Experiment gives unstrained Nd2O2Se (P-3m1) a volume of 19.12 Å³/atom (diffraction). At the PET-OMat-S (machine-learned potential) level, Nd2O2Se in #164 ((0001) in-plane biaxial strain of -1%) shows an atomic volume of 20 Å³ per atom. According to MACE-MPA-0 (machine-learned potential), MnCd3As2I2 in #156 (uniaxial strain ε = -1% along [1-100]) has an atomic volume of 34 Å³ per atom. According to DFT (r2SCAN), IrRuO4 in #113 ((110) in-plane biaxial strain of -3%) has an atomic volume of 10 Å³ per atom. According to DFT-PBEsol, Ga4ZnCdO8 in #216 (uniaxial strain ε = -1.2% along [110]) has an atomic volume of 11 Å³ per atom. At the DFT-PBEsol level, La3BePS4 in #215 ((001) in-plane biaxial strain of -2%) shows an atomic volume of 24 Å³ per atom. At the GFN1-xTB (tight binding) level, Pb4SSeTe2 in #25 ((010) in-plane biaxial strain of +0.8%) shows an atomic volume of 28 Å³ per atom. According to DFT-PBEsol, B2 CoAl in Pm-3m (-1% biaxial strain in the (001) plane) has an atomic volume of 11 Å³ per atom. According to DFT (r2SCAN), Ga2SrP2 in #194 has an atomic volume of 22 Å³ per atom. According to DFT (r2SCAN), Mo3Nb3C4 in #99 ((001) in-plane biaxial strain of -0.8%) has an atomic volume of 12 Å³ per atom. Measurements on IrO2 (P42/mnm) find a volume of 10.68 Å³/atom (diffraction). At the DFT (LDA) level, IrO2 in #136 shows an atomic volume of 10 Å³ per atom. At the PET-OMat-S (machine-learned potential) level, Ni2FeTeO6 in #146 ((0001) in-plane biaxial strain of -1%) (remark: not the ground state) shows an atomic volume of 11 Å³ per atom. At the DFT-PBEsol level, BAlSbAs in P1 shows an atomic volume of 20 Å³ per atom. According to PET-OMat-S (machine-learned potential), HfBe12 in #139 has an atomic volume of 9 Å³ per atom. According to DFT-PBE, Ni2HfSi2 in #139 ((001) in-plane biaxial strain of +1.2%) has an atomic volume of 14 Å³ per atom. At the DFT-PBEsol level, In3N2Sb in #119 shows an atomic volume of 21 Å³ per atom. According to DFT (r2SCAN), MgScSe2I in I-4m2 has an atomic volume of 30 Å³ per atom. At the DFT-PBE level, MoWGe2Si2 in #99 (uniaxial strain ε = +1% along [110]) shows an atomic volume of 15 Å³ per atom. At the Stillinger-Weber (force field) level, ZnCdSeTe in #156 (uniaxial strain ε = +0.8% along [11-20]) shows an atomic volume of 28 Å³ per atom. At the DFT-PBE level, V2TiHfO8 in #3 ((001) in-plane biaxial strain of -0.8%) shows an atomic volume of 12 Å³ per atom. When unstrained WSe2 (P63/mmc) is measured, the volume is 20.15 Å³/atom (diffraction). At the GFN1-xTB (tight binding) level, 2H-WSe2 in #194 ((0001) in-plane biaxial strain of +2.4%) shows an atomic volume of 20 Å³ per atom. According to PET-OMat-S (machine-learned potential), SnSi2CGe2 in #156 has an atomic volume of 20 Å³ per atom. According to revPBE, Ni4HCl in P2/m has an atomic volume of 13 Å³ per atom. According to SevenNet-l3i5+D3(BJ) (machine-learned potential), NbTaAl2N4O2 in #1 ((001) in-plane biaxial strain of +2%) has an atomic volume of 17 Å³ per atom. According to DFT-PBE, Mo2W5 in #12 ((010) in-plane biaxial strain of -2.4%) has an atomic volume of 16 Å³ per atom. According to optB88-vdW, 1T-HfSe2 in P-3m1 has an atomic volume of 25 Å³ per atom. According to DFT-PBEsol, Ga2InN3 in #36 (uniaxial strain ε = -0.5% along [100]) has an atomic volume of 13 Å³ per atom. According to DFT-PBE, MgZn4Se5 in R3m has an atomic volume of 24 Å³ per atom. According to optB88-vdW, HfC in #156 has an atomic volume of 14 Å³ per atom. In the lab, MnSiN2 (Pna21) shows a volume of 10.83 Å³/atom (diffraction). According to SevenNet-0+D3(BJ) (machine-learned potential), MnSiN2 in #8 has an atomic volume of 10 Å³ per atom. At the DFT-PBEsol level, Mg5S3Se2 in #160 shows an atomic volume of 24 Å³ per atom. At the MACE-MPA-0 (machine-learned potential) level, AlIn4N5 in #166 shows an atomic volume of 12 Å³ per atom. According to revPBE, Ge5SSe2Te2 in #44 has an atomic volume of 26 Å³ per atom.